SrMn2Sb2 (P-3m1): calculated and measured properties

Lattice constant a
- calculated, r2SCAN meta-GGA: 4.587 Å
- experiment: 4.58 Å (single crystal, 120 K, single-crystal XRD)
- experiment: 4.589 Å (trigonal CaAl2Si2-type, 300 K, hexagonal setting, powder XRD)

Debye temperature
- calculated, r2SCAN+rVV10: 249 K
- experiment: 242.5 K (trigonal CaAl2Si2-type, calorimetric, heat capacity)
- experiment: 242 K (neglecting any spin-wave contribution, from the low-temperature heat capacity, on a single crystal)

Lattice constant c
- calculated, r2SCAN meta-GGA: 7.754 Å
- experiment: 7.753 Å (trigonal CaAl2Si2-type, 300 K, hexagonal setting, powder XRD)
- experiment: 7.73 Å (single crystal, 120 K, single-crystal XRD)